First-principles data

We ran LDA on Na2Ba6BiSbO12 (R-3) and found that its cell length a is 10.23 Å, its length of lattice vector c is 11.93 Å, its theoretical density is 6.421 g/cm^3 and its nearest-neighbor distance averaged over all atoms is 2.244 Å. When Bi2Sb2SeTe5 (Pm) is calculated with PET-MAD-S 1.6 (machine-learned potential), the average volume per atom is 34.2 Å^3/atom. We ran r2SCAN on Ca3WO6 (R-3) (+2% biaxial strain in the (0001) plane, other dimensions held) (remark: doubtful) and found that its ΔE vs. the undeformed cell is 8.697 meV/atom. When hexagonal InGa2P3 (P6_3mc) is calculated with PBE, the calculated minimum vertical band gap is 0.801 eV. When orthorhombic Ba2ZrTiO6 (Amm2) (+2% isotropic strain within the (100) plane) is calculated with PBE, the perpendicular strain ε_⊥ along the (100) normal is -1.279 %. We ran PBEsol on monoclinic Co3Fe (C2/m) (-2.4% isotropic strain within the (001) plane) and found that its D(E) averaged from about 0.2 eV below to about 0.2 eV above E_F is 1.029 states/eV per atom, its Fermi velocity averaged over the Fermi surface is 2.876 10⁵ m/s, its electron spin polarization in an energy window around E_F is -43.90 %, its largest local magnetic moment (spin contribution) is 2.373 μ_B and its avg. in-plane stress (+ = tension) is -9.133 GPa. Measurements on unstrained GaAs (sphalerite, F-43m) find a band gap of 1.42 eV (298 K). We ran PW91 on ZB GaAs (+2% (110) biaxial strain, out-of-plane dimension fixed) (remark: doubtful: the gap is so narrow that the bands may be crossed or inverted) and found that its calculated minimum vertical band gap is 0.053 eV. We ran MACE-MPA-0 (machine-learned potential) on SrPbTi2O6 (Fm-3m) and found that its formation energy is -2.88 eV/atom. Measurements on BaNbO3 (Pm-3m) find a volume of 13.18 Å³/atom (diffraction). We ran PBEsol on cubic perovskite BaNbO3 and found that its average volume per atom is 13.5 Å^3/atom. When Ge5SSeTe3 (Cm) (+3% uniaxial strain along [010], other dimensions held) is calculated with PBE, the nearest-neighbor distance averaged over all atoms is 2.689 Å, the min. Se–1NN distance is 2.636 Å and the first-shell Se bond distance (max.) is 2.726 Å. We ran optB88-vdW on CaGa2 (P63/mmc) and found that its D(E) averaged from about 0.4 eV below to about 0.4 eV above E_F is 0.160 states/eV per atom and its Γ-point frequency of the computational cell's topmost phonon branch is 250.7 cm⁻¹. We ran rigid-ion Morse (force field) on Sn2GeSiO8 (Pmmm) and found that its lowest zone-center optical phonon frequency (negative if imaginary) is -215.4 cm⁻¹. We ran PBEsol on rhombohedral Ca6ZnCoTi2O12 (R32) and found that its theoretical density is 4.203 g/cm^3, its nearest-neighbor distance averaged over all atoms is 2.064 Å, its cell length a is 9.210 Å, its length of lattice vector c is 10.53 Å and its average distance from the Zn site to its 6 nearest neighbors is 2.166 Å. When InGaTe2 (I4/mcm) (+1.6% uniaxial strain along [001]) is calculated with PBEsol, the ΔE vs. the undeformed cell is 1.328 meV/atom and the uniaxial normal stress (compression negative) is 0.956 GPa. When cubic Ba2SrIrO6 (Fm-3m) is calculated with PBEsol (remark: not the ground state; doubtful), the net magnetization is 0.26 μB/atom. When trigonal Ge2PbC3 (P3m1) (ε = -2.25% along [0001], all other strain components zero) is calculated with MACE-MPA-0 (machine-learned potential) (remark: doubtful: it relaxed to a cell whose proportions differ from the given one's by over 8%), the ΔE vs. the undeformed cell is 3.209 meV/atom and the uniaxial normal stress (compression negative) is -3.343 GPa. We ran PBE on rhombohedral Mn2CoAgSb2 (R3m) and found that its formation energy is 0.06 eV/atom. When tetragonal Mg3S2Se (I-4m2) is calculated with LDA, the isotropic shear modulus μ (Hill approximation) is 19.25 GPa, the VRH Young's modulus is 51.75 GPa, the single-crystal elastic constant C11 is 86.52 GPa, the single-crystal elastic constant C12 is 31.37 GPa and the single-crystal elastic constant C13 is 48.47 GPa. When NASICON-type RbSn2P3O12 (uniaxial [0001] strain of -0.8%) is calculated with r2SCAN, the calculated minimum vertical band gap is 4.601 eV. When trigonal CuZnS2 (P3m1) (+1% isotropic strain within the (0001) plane) is calculated with r2SCAN, the D(E) averaged from about 0.2 eV below to about 0.2 eV above E_F is 0.477 states/eV per atom, the Fermi velocity averaged over the Fermi surface is 3.876 10⁵ m/s, the ΔE vs. the undeformed cell is 1.751 meV/atom and the avg. in-plane stress (+ = tension) is 1.515 GPa. When rhombohedral ZrSSe (R3m) is calculated with PBE+D3(BJ), the average volume per atom is 22.8 Å^3/atom. When monoclinic ZrHfSi2 (P2_1/m) (cell parameters taken from ZrTiSi2) is calculated with PBEsol, the nearest-neighbor distance averaged over all atoms is 2.523 Å and the average distance from the Hf site to its 7 nearest neighbors is 2.688 Å. We ran PET-OMat-S+D3(BJ) (machine-learned potential) on monoclinic Sn4S3Se5 (Cm) (Cm ordering, 54% unlike pairs) and found that its total energy with respect to the Cm configuration with 46% unlike-atom pairs is 0.847 meV/atom. When tetragonal MnFeNi6 (P4/mmm) (cell parameters taken from MnFePd6) is calculated with PBEsol, the nearest-neighbor distance averaged over all atoms is 2.664 Å and the average distance from the Ni site to its 12 nearest neighbors is 2.715 Å. When AlBAsSb (R3m) is calculated with PBE+D3(BJ), the electron effective mass is 0.32 m_e. When trigonal HgMn3Te4 (P-3m1) (FM spin arrangement) is calculated with PBEsol, the D(E) averaged from about 0.4 eV below to about 0.4 eV above E_F is 0.625 states/eV per atom, the electron spin polarization in an energy window around E_F is -0.59 % and the largest local magnetic moment (spin contribution) is 3.521 μ_B. We ran LDA on trigonal CuGe2SnO5 (P3m1) (+1.5% isotropic strain within the (0001) plane) and found that its D(E) averaged from about 0.2 eV below to about 0.2 eV above E_F is 0.269 states/eV per atom, its electron spin polarization in an energy window around E_F is -48.83 % and its largest local magnetic moment (spin contribution) is 0.171 μ_B. We ran MACE-MPA-0 (machine-learned potential) on rhombohedral MgZnSe2 (R3m) and found that its incompressibility is 51 GPa. When hexagonal K6CSe (P-6m2) is calculated with PBE (remark: doubtful: it includes the strain energy of another functional's geometry), the formation energy is 0.26 eV/atom. When an isolated sheet of GaTe is calculated with LDA (remark: without LO-TO splitting), the ω_max(Γ) is 292 cm⁻¹. When orthorhombic Ti3GeO8 (Cmmm) (-1.2% isotropic strain within the (010) plane) is calculated with MACE-MPA-0 (machine-learned potential), the average volume per atom is 10.2 Å^3/atom. When an isolated sheet of Al6TeSe3S2 (cell parameters taken from Ga6TeSe3S2) is calculated with HSE06@PBE (remark: doubtful), the VBM depth below vacuum is 6.37 eV.